DFT results

With PET-OMAD-S (machine-learned potential), we obtain for WC-type MoP (uniaxial [11-20] strain of -1.5%) (remark: without LO-TO splitting) a top optical phonon of 403 cm-1. In the lab, unstrained MoP (P-6m2) shows a highest zone-centre phonon of 409 cm⁻¹ (single crystal, Raman at room temperature).
Calculations on vacancy-ordered double perovskite Cs2SnCl6 (under 1.5 GPa pressure) with PBEsol (remark: without LO-TO splitting) yield a top optical phonon of 300 cm-1. Experimentally, Cs2SnCl6 (vacancy-ordered double perovskite, Fm-3m) at ambient pressure has a highest zone-centre phonon of 308 cm⁻¹ (powder, Raman spectroscopy).
Calculations on CuMgPdSn [F-43m] with optB88-vdW (remark: without LO-TO splitting) yield a top optical phonon of 250 cm-1.
With SevenNet-l3i5 (machine-learned potential), we obtain for AgCuIn3 [P3m1] (remark: without LO-TO splitting) a top optical phonon of 138 cm-1.